DFT results

| crystal | space group | system | theory | remark | result | observed |
|---|---|---|---|---|---|---|
| Zn$_{2}$CdBeS$_{4}$ | R3m | - | r²SCAN | - | directionally averaged hole effective mass (harmonic mean) 0.575 m_0 | - |
| NbRhCo4 | F-43m | - | r²SCAN | - | net magnetization 1.2 μB per atom | - |
| Pt$_{7}$Sc | Fm$\bar{3}$m | - | r²SCAN | - | unit-cell edge length a 7.922 Å; density 18.84 g/cc; mean nearest-neighbour (NN) spacing 2.801 Å | - |
| ordered Mg$_{0.4}$Cd$_{0.6}$S | R3m | (0001) in-plane biaxial strain of +1.5% | PET-OMAD-S (machine-learned potential) | - | strain energy E$_{s}$ 3.239 meV atom⁻¹; average in-plane stress (tensile positive) 1.411 GPa | - |
| Al$_{4}$Ga$_{2}$PdY | P4/mmm | - | HSE | doubtful: it includes the strain energy of another functional's geometry | formation energy -0.6 eV/atom | - |
| AlAgNiZr | P$\bar{6}$m2 | - | OFR2 | - | computed band gap E$_{g}$ 0.0 eV | - |
| AlInO$_{3}$ | R3m | - | LDA | - | CBM effective mass 0.28 m_0 | - |
| K2NiF4-type ZrBa$_{2}$O$_{4}$ | - | - | r²SCAN | - | unit-cell edge length a 4.197 Å; lattice parameter c 13.47 Å; density 6.018 g/cc; mean nearest-neighbour (NN) spacing 2.256 Å; average distance between Zr and its 6 nearest neighbours 2.106 Å | a = 4.205, c = 13.587 Å (diffraction) |
| Bi$_{4}$O$_{4}$TeSe | Cmmm | - | GGA-PBEsol | - | bulk modulus B$_{0}$ 83 GPa | - |
| Sc$_{3}$Te$_{2}$Se | P$\bar{3}$m1 | - | rev-vdW-DF2 | - | N(E) within ~0.2 eV of E$_{F}$ 0.785 states/eV per atom | - |
| PtNb$_{5}$ | C2/m | - | PET-MAD-S 1.6 (machine-learned potential) | - | formation energy -0.2 eV/atom | - |
| GaCaSrSbO$_{6}$ | I$\bar{4}$ | - | GGA-PBEsol | - | CBM effective mass 0.33 m_0 | - |
| C$_{2}$BiO$_{3}$ | C2/m | (100) in-plane biaxial strain of -0.8% | HSE06+D3 | - | V/N 14 Å³ per atom | - |
| PtPdSr$_{2}$Ge$_{6}$ | Amm2 | - | LDA | - | N(E) within ~0.2 eV of E$_{F}$ 0.330 states/eV per atom | - |
| Sr$_{3}$AsClBr$_{2}$ | P4/mmm | - | GGA-PBEsol | - | directionally averaged hole effective mass (harmonic mean) 0.355 m_0; G$_{VRH}$ 20.84 GPa; Young's modulus E in the Hill approximation 51.73 GPa; elastic constant C$_{11}$ 83.45 GPa; elastic constant C$_{12}$ 9.65 GPa | - |
| MgZnCdHgSe4 | I-4 | - | HSE | - | V/N 27 Å³ per atom | - |